Calculated properties

CaHgSi (space group F-43m) by r²SCAN -> E_form -0.27 eV/atom
AlCdSbTe (space group R3m, No. 160) by HSE -> theoretical Eg 1.70 eV
monazite-type CrSrO4 by r²SCAN -> volume per atom 14.3 Å³ per atom [measured: volume = 14.26 Å³/atom (diffraction)]
P2O3 (space group P21/c) by r²SCAN+rVV10 -> volume per atom 14.3 Å³ per atom [measured: P2O3 (P21/m): volume = 16.60 Å³/atom (diffraction)]
TiB2O5 (space group R3m, No. 160) by r²SCAN+U -> shear modulus μ 63 GPa, tensile modulus 168 GPa
VB2O4 (space group C2/c, No. 15) by r²SCAN+U -> wavenumber of the strongest IR band 1007 cm-1, IIR of the most intense line 1860 km/mol per formula unit, total integrated infrared absorption intensity per unit volume 110.81 km/mol per Å³, fraction of the total IR intensity in the strongest line 30 %, frequency of the highest optical mode at q = 0 neglecting LO–TO splitting 1130 cm-1
Nb4MgO10 (space group P1, No. 1) by phonons at Γ and the response to a field (r²SCAN) -> total (electronic + ionic) dielectric constant passed to AMSET 28.7, effective energy of the polar optical phonons 69 meV
HfGeI6 (space group R3, No. 146) by r²SCAN -> volume per atom 41.2 Å³ per atom
AlSi2As (space group P3m1, No. 156) by r²SCAN -> magnetization M 0.00 Bohr magnetons per atom
CaC2 (space group I4/mmm, No. 139) by r²SCAN -> volume per atom 15.9 Å³ per atom [measured: CaC2 (P-1): volume = 16.32 Å³/atom (diffraction)]
ZnCu2SiSe2S2 (space group C2, No. 5) by r²SCAN -> lattice contribution to the thermal conductivity at 300 K, maximized over direction (Boltzmann equation, r2SCAN functional) 5.84 W/(m K)
RhSbSe (space group P213, No. 198) by Meep, on r²SCAN with the gap of HSE06 -> wire-grid polarizer extinction ratio at 365 nm 45.4 dB, 365 nm transmittance as a wire-grid polarizer 61 %
tetragonal AgI (space group P4/nmm) by optB86b-vdW -> magnetization M 0.00 Bohr magnetons per atom
Pt7ScCa2P3 (space group I-4m2, No. 119) by r²SCAN -> shear modulus μ 60 GPa, tensile modulus 160 GPa
BaNi9P5 (space group P63/mmc), (11-22) surface, no spin by r²SCAN -> E_surf 1.53 J/m²
Zn15CdCu20Mg3Ca (space group R3m, No. 160), wavelength: 633, thickness: 10 by r²SCAN -> CIE 1976 colour parameter b* 3, chroma in the L*a*b* color space 10, integrated solar absorptance A_sol of an optically flat surface 21 %, daylight transmittance at a film thickness of 10 nm 38 %, hyperbolic bandwidth 0.00 eV, polarised reflectance contrast ΔR at 633 nm 10 points
Sn4GeSbI (space group I-4m2) by r²SCANh -> D_calc 5.55 g cm⁻³, E_compound − E_competing phases 105 meV/atom
WTaO3F3 (space group R3m, No. 160) by r²SCAN -> volume per atom 15.3 Å³ per atom
La2BiO2 (space group Ibam), (203) surface by r²SCAN -> E_surf 0.83 J/m²
NiPd2Sn4 (space group R-3m) by r²SCAN -> D_calc 8.76 g cm⁻³, E_compound − E_competing phases 34 meV/atom, cohesion energy 4.01 eV/atom, DOS at EF 0.34 per eV per atom
ordered Sc1.5Al0.5N (space group P63/mmc, No. 194) by r²SCAN, for the best-conducting or the mean polarisation (remark: above a zero of ε1 at 1.73 eV that is too damped to count) -> lowest plasmon energy for the electric field along the most conductive direction or averaged over directions 13.42 eV
GeS2 (space group I-42d, No. 122) by r²SCAN -> shear modulus μ 16 GPa, tensile modulus 40 GPa [measured: GeS2 (amorphous): shear modulus = 8.9 GPa, Young's modulus = 20 GPa]
Ca3HgTi4O12 (space group P42212) by r²SCANh -> static dielectric constant 108.3
Sc3CS2 (space group P-3m1, No. 164) by r²SCAN -> D_calc 3.64 g cm⁻³, E_compound − E_competing phases 39 meV/atom, cohesion energy 6.01 eV/atom, DOS at EF 0.28 per eV per atom
wolframite-type TaScO4 (space group P2/c, No. 13) by r²SCAN -> lattice contribution to the thermal conductivity at 300 K, maximized over direction (Boltzmann equation, r2SCAN functional) 11.90 W/(m K)
Ni3Nb2MgSb4 (space group I-42d, No. 122) by r²SCAN -> E_form -0.22 eV/atom
HfFeSb (space group F-43m) by r²SCAN -> E_form -0.33 eV/atom
Be3I4Br2 (space group Pna21, No. 33) by HSE06+D3 -> E_form -0.76 eV/atom
Co2CaBa4N4 (space group P21/c, No. 14), temperature: 300 by Boltzmann equation in r²SCAN (remark: without scattering by spins) -> isotropic average of the lattice thermal conductivity tensor at 300 K (Boltzmann transport, r2SCAN meta-GGA) 1.17 W/(m K), κ_lat along the lowest-conductivity axis (T = 300 K, BTE, r²SCAN) 1.01 W/(m K), κL,max/κL,min at 300 K (r2SCAN, BTE) 1.37
SnCrTlS4 (space group Pm, No. 6) by HSE -> theoretical Eg 1.23 eV
ordered Sn0.5Si0.5Te (space group Cm, No. 8) by r²SCAN -> bulk modulus B0 31 GPa
BeNaB4 (space group Cmcm, No. 63) by r²SCAN, from the optical spectrum -> conduction-electron plasma energy 5.09 eV